| Crystal | Symmetry | System | Method | Remark | Magnetic moment per atom [μB per atom] | measured |
|---|---|---|---|---|---|---|
| MnFeO3 | R3c | - | PBEsol | not the ground state | 1.40 | - |
| α′-CoFe | - | -1% isotropic strain within the (001) plane | r²SCAN+rVV10 | - | 2.39 | unstrained CoFe (CuZn type, Pm-3m): saturation moment per atom = 2.35 μB (0 K, ordered state) |
| Nb4VN5 | I4/mmm | +3% (100) biaxial strain, out-of-plane dimension fixed | PBEsol | - | 0.13 | - |
| VPt3SSe7 | P3m1 | - | r²SCAN+D3(BJ)-ATM | - | 0.12 | - |
| rutile MoO2 | P42/mnm | same cell size and shape as PtO2 | PBE | - | 0.65 | - |
| Co2RhNiP2 | P-62m | pressure: 10 GPa | r2SCAN | - | 0.20 | - |
| Mg2GdCu9 | P63/mmc | - | PBE+U | - | 0.61 | saturation moment per atom = 0.5833 μB (single crystal, in a saturating field, magnetisation isotherm) |
| MnS2 | Pa-3 | - | LDA | - | 0.33 | - |
| CoNiCu4 | R-3m | - | r2SCAN | - | 0.35 | - |
| SrMnFeF7 | C2 | - | PBE+U | - | 0.00 | - |
| Rb2MnSe2 | Ibam | +2.4% (100) biaxial strain, out-of-plane dimension fixed | PBE | - | 1.00 | - |
| Fe2PtNi9 | P4/mmm | +2% [100] uniaxial strain, lateral dimensions fixed | LDA | - | 0.96 | - |
| KGdCr2O6 | P4/mmm | -4.5% biaxial strain in the (001) plane | SCAN | - | 1.10 | - |
| CrSSe | P3m1 | +1% biaxial strain in the (0001) plane | PBEsol | - | 0.72 | - |
| MnSe | P63/mmc | same cell size and shape as MnTe | LDA | - | 0.00 | - |
| HfVN2 | P4/mmm | - | PBE | - | 0.39 | - |
| MnFeSSe | - | isolated sheet, uniaxially strained in-plane by +2.4%, normal to a shortest lattice vector, remaining dimensions unchanged | LDA | doubtful | 0.29 | - |
| Fe3TlTe3 | P63/m | - | PBEsol | - | 0.90 | - |
| Mg6CuMnO8 | P4/mmm | - | PBE+U | - | 0.27 | - |
| CuCo2As2O8 | P1 | - | PBE+U | - | 0.08 | - |
| Zr2Fe3Ge | P63/mmc | - | WC | - | 0.67 | - |
| NbMo2ReS8 | P-6m2 | +1.6% biaxial strain in the (0001) plane, other dimensions held | PBE+D3(BJ) | - | 0.04 | - |
| LaFeNi4 | P-6m2 | +2.4% (11-20) biaxial strain, out-of-plane dimension fixed | LDA | - | 0.66 | - |
| KBiRu2O6 | Imm2 | -4.5% [001] uniaxial strain | vdW-DF-C09 | - | 0.32 | - |